Calculated properties

Crystal	Symmetry	System	Method	Remark	Result	experiment
monoclinic Ag2ZnGeSeTe3	Cm	on the lattice of Ag2CdGeSeTe3	OFR2	-	computed E_gap 0.00 eV	-
half-Heusler ScAuSn	F-43m	-1% uniaxial strain along [001]	PET-OMat-S (machine-learned potential)	-	cell volume per atom 22.9 Å^3/atom	unstrained ScAuSn (F-43m): volume 22.04 Å³/atom (diffraction)
rhombohedral tantalum molybdenum nitride (Ta2MoN3)	R32	+1% uniaxial strain along [0001]	r2SCAN+SOC	-	electronic DOS in a window of about ±0.2 eV centered on the Fermi energy 0.372 states/eV per atom; energy difference ΔE with respect to the unstrained lattice 2.254 meV per atom; uniaxial stress (+ tensile, − compressive) 6.899 GPa	-
monoclinic thallium palladium mercury bromide (Tl2PdHgBr6)	C2/m	-	SevenNet-l3i5 (machine-learned potential)	-	ΔEf -0.68 eV atom⁻¹	-
Ca2ZnN2	C2/m	-	GGA-PBEsol	-	computed E_gap 0.52 eV	Ca2ZnN2 (crystalline Ca2ZnN2, I4/mmm): band gap 1.6 eV (powder)
rhombohedral MgLaPd2 intermetallic	R-3m	-	HSE	doubtful: it includes the strain energy of another functional's geometry	ΔEf -0.90 eV atom⁻¹	-
4H-ZnS	-	at 7.5 GPa	DD-RSH-CAM	-	computed E_gap 4.35 eV	ZnS (4H, P63mc) at ambient pressure: band gap 3.85 eV
hexagonal Sc2TeS	P63/mmc	-	SCAN	-	ΔEf -1.73 eV atom⁻¹	-
Ba2AlSi3	Imm2	on the lattice of Ca2AlSi3	MS2	-	electronic DOS in a window of about ±0.2 eV centered on the Fermi energy 0.415 states/eV per atom	-
rhombohedral barium calcium germanide (Ba2Ca3Ge)	R-3m	-	PET-MAD-S 1.6 (machine-learned potential)	-	lowest zone-centre optic mode frequency (negative when imaginary) 12.31 cm^-1	-
tetragonal magnesium arsenide (MgAs2)	I4122	-	GGA-PBEsol	-	computed direct gap Eg,dir 0.720 eV	-
BaSb2B2O7	R32	-	r²SCAN	-	static dielectric constant 13.5	-
Cu3Si2	C2/m	on the lattice of Cu3Ga2	GGA-PBEsol	-	⟨dNN⟩ 2.562 Å; avg. NN distance at the Si site (12 neighbors) 2.622 Å	-
zincblende AlAs	F-43m	+0.75% biaxial strain in the (001) plane	r²SCAN	-	energy difference ΔE with respect to the unstrained lattice 0.945 meV per atom; average in-plane stress (tensile positive) 0.880 GPa	-
monoclinic calcium tin lead telluride (Ca2SnPb3Te6)	C2	-	HSE	doubtful	electron effective mass 0.16 m0	-
SrZn2GaSn	Imm2	-	GGA-PBEsol	-	electronic DOS in a window of about ±0.2 eV centered on the Fermi energy 0.238 states/eV per atom; modulus of rigidity (Hill average) 33.47 GPa; isotropic Young's modulus in the Voigt–Reuss–Hill (VRH) scheme 83.68 GPa; Poisson's ratio from the Hill-averaged bulk and shear moduli 0.250; longitudinal acoustic velocity (polycrystalline average) 3.990 km/s; transverse wave speed cT in a polycrystalline solid 2.304 km/s	-
trigonal Al6As5N	P31m	-	LAK	doubtful: it includes the strain energy of another functional's geometry	mixing energy relative to AlN and AlAs in the P63mc structure 128.3 meV per atom	-
TlCdFBr2	P21/m	-	r²SCAN	-	electron effective mass 0.51 m0	-
hexagonal sodium selenide (NaSe)	P63/mmc	-	GGA-PBEsol	-	lowest zone-centre optic mode frequency (negative when imaginary) 42.20 cm^-1	-
rhombohedral CdHg3Sb4As4	R3m	-	HSE	-	computed E_gap 0.00 eV	-
tetragonal magnesium cadmium zinc oxide (Mg2CdZnO4)	P-4m2	+3% biaxial strain in the (001) plane	PBEsol+D3(BJ)	-	computed direct gap Eg,dir 1.340 eV	-
monoclinic ScSb3Se4Te2	Pm	-	r2SCAN-L	doubtful: it includes the strain energy of another functional's geometry	ΔEf -0.53 eV atom⁻¹	-
tetragonal Ta2In intermetallic	I4/mmm	on the lattice of V2In	r²SCAN	-	lowest zone-centre optic mode frequency (negative when imaginary) 185.6 cm^-1	-
orthorhombic Ta2NbWRu2 intermetallic	Cmmm	-3% uniaxial strain along [001]	optB88-vdW	-	computed E_gap 0.00 eV	-
orthorhombic bismuth molybdenum nitride (BiMoN3)	Cmcm	-	r²SCAN	-	lowest zone-centre optic mode frequency (negative when imaginary) 19.65 cm^-1	-
InSb	I41/amd	-	vdW-DF-cx	-	cell volume per atom 27.6 Å^3/atom	InSb (F-43m): volume 33.85 Å³/atom (diffraction)
rhombohedral calcium lanthanum tin oxide (CaLa2SnO6)	R3	-	HSE06+BSE	-	RI at 589 nm (incl. excitons) 2.084	-
rhombohedral calcium aluminum sulfide (CaAl2S4)	R-3m	-	vdW-DF3-opt2	-	second-order elastic constant C13 19.18 GPa; second-order elastic constant C33 52.95 GPa; second-order elastic constant C44 13.92 GPa; Poisson's ratio from the Hill-averaged bulk and shear moduli 0.285	-
CaSc2O4	Fd-3m	-	r2SCAN+D3(BJ)	-	computed E_gap 4.32 eV	-
orthorhombic Al2B3N5	Imm2	at 3 GPa	PET-OMat-S+D3(BJ) (machine-learned potential)	-	direction-averaged lattice contribution to the thermal conductivity at 300 K 101.9 W/m-K; isotopically pure lattice thermal conductivity κ_pure at 300 K, averaged over x, y and z 105.4 W/m-K	-
rhombohedral La3Zn3Si2Ge	R32	-	OFR2	-	electronic DOS in a window of about ±0.4 eV centered on the Fermi energy 0.624 states/eV per atom; mixing energy relative to LaZnSi and LaZnGe in the P-6m2 structure -0.660 meV per atom	-
orthorhombic Sn3GeO8	Cmmm	-	HISS+SOC	-	computed direct gap Eg,dir 4.422 eV	-